DFT results

According to PBEsol, Ba2Ge3 (Imm2) has a volume per atom of 31.1 Å^3/atom.
According to PBEsol0, B2NP (Cmm2, orthorhombic) (at 4 GPa) has a calculated electronic band gap of 1.21 eV.
At the PBEsol level, Ag2NiSn (P4/nmm) shows a lattice parameter a of 4.155 Å, a c-axis lattice parameter of 7.481 Å, a density of 10.11 g/cc, an avg. NN distance rNN of 2.698 Å, a minimum first-shell distance around Ni of 2.600 Å and a d_max from Ni to its first coordination shell of 2.938 Å.
According to MACE-MPA-0 (machine-learned potential), WRuIrCo (Pmmm, orthorhombic) (+1.5% uniaxial strain along [100], other dimensions held) (remark: without LO-TO splitting) has a top zone-centre optical mode of 193 cm^-1.
According to r2SCAN+rVV10, TaFeGe (P-62m) (no spin) has a volume per atom of 13.7 Å^3/atom.
According to PBEsol, O3-NaTiO2 (R-3m, rhombohedral) has an electronic DOS in a window of about ±0.2 eV centered on the Fermi energy of 0.479 states/eV per atom and a mean Fermi speed of 3.239 10⁵ m/s.
According to PBEsol, HgZn4S5 (R3m) has a bulk modulus B of 74 GPa.
According to PBE, an atomically thin sheet of Bi3SbS3Te3 has a lattice parameter a of 4.189 Å, a lattice parameter b of 7.268 Å, an avg. NN distance rNN of 2.921 Å, an out-of-plane distance between the outermost atoms of 7.207 Å, a minimum first-shell distance around Te of 3.001 Å and a d_max from Te to its first coordination shell of 3.059 Å.
According to LDA, Sc2AlN3 (I4/mmm, tetragonal) has a volume per atom of 10.1 Å^3/atom.
At the PBE level, Zr5CN4 (R-3m, rhombohedral) shows an electronic DOS in a window of about ±0.2 eV centered on the Fermi energy of 0.337 states/eV per atom.
In the lab, GaAsO4 (P3121) shows a volume of 13.61 Å³/atom (173 K, diffraction). According to MACE-MPA-0 (machine-learned potential), quartz-type gallium(III) arsenate has a volume per atom of 15.1 Å^3/atom.
According to MACE-MPA-0 (machine-learned potential), Ca2Zn3O5 (R3m, rhombohedral) has a bulk modulus B of 94 GPa.
At the PET-OMat-S (machine-learned potential) level, ordered W0.5Mo0.5Al5 (P312, trigonal) (+1.5% uniaxial strain along [1-100]) shows a strain energy per atom of 2.266 meV atom⁻¹ and a uniaxial tensile stress (negative in compression) of 3.165 GPa.
According to PBE, Cu2InAlS4 (I-4, tetragonal) (+1% biaxial strain in the (001) plane) has a calculated electronic band gap of 0.67 eV.
According to r2SCAN, ordered CoGe0.4Si0.6 (P4/mmm, tetragonal) (at 8 GPa) has a magnetic moment per atom of 0.38 Bohr magnetons per atom.
At the PBE level, V2Mn12P7 (P-6) shows a lattice parameter a of 9.045 Å and a c-axis lattice parameter of 3.518 Å.
As measured, unstrained ScFe2 (P63/mmc) has a net moment of 0.967 μB/atom (at 4.2 K, by magnetometry). According to PBE, C14 ScFe2 (P63/mmc, hexagonal) (-3% biaxial strain in the (10-10) plane) has a magnetic moment per atom of 0.77 Bohr magnetons per atom.
According to PBE, Pt3NiSi4 (Pm) (+1% biaxial strain in the (001) plane) has a lattice parameter a of 5.555 Å, a lattice parameter b of 3.605 Å, a c-axis lattice parameter of 5.891 Å, a density of 10.64 g/cc, an avg. NN distance rNN of 2.392 Å and a minimum first-shell distance around Si of 2.367 Å.
At the PBE+D3(BJ) level, anhydrous magnesium chloride (P-4m2, tetragonal) shows a low-frequency dielectric constant of 4.9.
According to r2SCAN+D3(BJ), AlB3N4 (C2/m, monoclinic) (at 4 GPa) has a lattice parameter a of 24.74 Å, a lattice parameter b of 2.588 Å, a c-axis lattice parameter of 4.438 Å, a density of 2.700 g/cc, an avg. NN distance rNN of 1.488 Å and a minimum first-shell distance around B of 1.371 Å.
In the lab, PtTe2 (P-3m1) shows a plasma energy of 3.43 eV (in the basal plane, 10 K, Drude-Lorentz fit to infrared conductivity) and a plasma energy of 3.43 eV (in the basal plane, at 10 K, from infrared reflectivity, on a single crystal). According to vdW-DF-cx, 1T-platinum ditelluride has an electronic DOS in a window of about ±0.2 eV centered on the Fermi energy of 0.449 states/eV per atom, a direction-averaged Drude plasma frequency of 4.716 eV, a free-carrier plasma energy in the ab plane of 4.846 eV, a Drude ħω_p (c-axis component) of 4.446 eV, a direction-averaged ρλ of 16.21 10⁻¹⁶ Ω m² and a (ρλ)_ab of 15.86 10⁻¹⁶ Ω m².
According to PBEsol, LuYIr6B4 (P6/mmm, hexagonal) has an electronic DOS in a window of about ±0.4 eV centered on the Fermi energy of 0.346 states/eV per atom.
According to PBE, Mn6Ni2CN (P4/mmm, tetragonal) has a density of 6.967 g/cc, an avg. NN distance rNN of 2.074 Å, a lattice parameter a of 3.836 Å, a c-axis lattice parameter of 7.661 Å and a mean distance d_avg of the 12 nearest atoms from the Ni site of 2.711 Å.
At the rigid-ion Morse (force field) level, GeSi2O6 (C2, monoclinic) (-0.75% biaxial strain in the (001) plane) shows a strain energy per atom of 0.376 meV atom⁻¹ and an avg. in-plane stress (+ = tension) of -0.564 GPa.
According to PBE+D3(BJ), ZrCl4 (P2/c) (+2.4% uniaxial strain along [100]) has a lowest ω_opt(Γ) (< 0 if imaginary) of 37.02 cm^-1, an average ε∞ of 3.334 and a static refractive index n(0) averaged over directions of 1.826.
In the lab, TiO2 (anatase, I41/amd) at ambient pressure shows an electron mass of 1 m_e (approximate). According to RPBE+U, rutile (titanium(IV) oxide) (at 4.5 GPa) (remark: doubtful) has an effective mass of electrons of 0.92 m₀.
At the LDA level, Mn6PtNiN2 (P4/mmm, tetragonal) (-1.2% biaxial strain in the (001) plane) shows a strain along the (001) plane normal of 0.586 %.
At the PBE level, HfTiMo2Si4 (Pm) (remark: doubtful: it includes the strain energy of another functional's geometry) shows an E_f of -0.51 eV per atom.
At the AM05 level, CdZnTe2 (P63mc) shows an E_f of -0.30 eV per atom.
At the r2SCAN level, PbSi5C2Ge4 (Cm, monoclinic) shows a density of 4.926 g/cc, an avg. NN distance rNN of 2.135 Å, a lattice parameter a of 16.36 Å, a lattice parameter b of 3.736 Å, a c-axis lattice parameter of 7.512 Å and a β (conventional cell) of 103.4 degrees.
At the LDA level, Co2Al (P-3m1, trigonal) shows a magnetic moment per atom of 0.63 Bohr magnetons per atom.
As measured, WS2 (P63/mmc) has a band gap of 1.4 eV (indirect, bulk). According to PBEsol, tungsten(IV) sulfide (P63/mmc, hexagonal) has a calculated electronic band gap of 0.84 eV.